DFT results

Formula, Symmetry, System, Method, Remark, Result, measured
MgFe(CO3)2, No. 2, -, r2SCAN+U, -, "frequency-pressure slope of the highest phonon mode 4.4 cm-1/GPa; γ_i of the highest-frequency mode 0.35; lowest mode Grüneisen parameter γ_i, excluding modes below 50 cm-1 -0.04; B_0 116 GPa", -
BaMgSn, No. 62, at 300 K, DFT-r2SCAN, -, median phonon mean free path for heat conduction 27 nm; median group speed of heat-conducting phonon modes 1.9 km s⁻¹; median phonon lifetime (heat-carrying modes) 15 ps, -
K3Ni2F7, No. 139, at 300 K, r2SCAN+U, -, median group velocity v_g of the heat carriers in the direction of maximum thermal conductivity 2.2 km s⁻¹; median relaxation time τ of the heat carriers in the direction of maximum thermal conductivity 2.8 ps, -
Cs2LiAl3F12, No. 166, -, DFT-r2SCAN, -, volume 14 A^3/atom, volume 13.71 Å³/atom (diffraction)
HfPtSn, F-43m, -, DFT-HSE06, -, high-frequency dielectric constant 14.0; n 3.75; birefringence δ 0.000; electronic zero-frequency reflectivity R(0) 0.335; electronic polarizability 12.4 Å³ per formula unit, -
Ta3Co5B2, No. 127, -, DFT-r2SCAN, -, average on-site harmonic force constant for tantalum 240 N/m; average on-site harmonic force constant for cobalt 195 N/m; average on-site harmonic force constant for boron 168 N/m, -
PNF2, No. 36, -, r2SCAN and r2SCAN+rVV10, -, static ε_r 4, -
MnPtS4, No. 12, at 600 K, r2SCAN+rVV10, -, force from third-order IFCs as % of that from second-order IFCs at classical thermal displacements 22; percentage of the inverse lifetime of heat-carrying phonons due to four-phonon collisions 12; percentage contribution of tunneling to thermal conductivity 1, -
Ba2HfZrS6, No. 225, -, r2SCAN+rVV10, has imaginary modes; without LO-TO splitting, top zone-centre optical mode 471 1/cm, -
PrSbO4, No. 14, -, DFT-r2SCAN, -, "single-axis rms displacement u_rms (Pr, 298 K) 0.072 Å; single-axis rms displacement u_rms (Sb, 298 K) 0.056 Å; single-axis rms displacement u_rms (O, 298 K) 0.084 Å", -
TaMnRuSn, F-43m, at 600 K, DFT-r2SCAN, -, phonon frequency at which cumulative κ_lat reaches 50% of the total 94 1/cm; phonon frequency at which cumulative κ_lat reaches 90% of the total 199 1/cm, -
HoIrGe2, No. 71, -, DFT-r2SCAN, -, "single-axis rms displacement u_rms (Ho, 298 K) 0.081 Å; single-axis rms displacement u_rms (Ir, 298 K) 0.065 Å; single-axis rms displacement u_rms (Ge, 298 K) 0.080 Å", -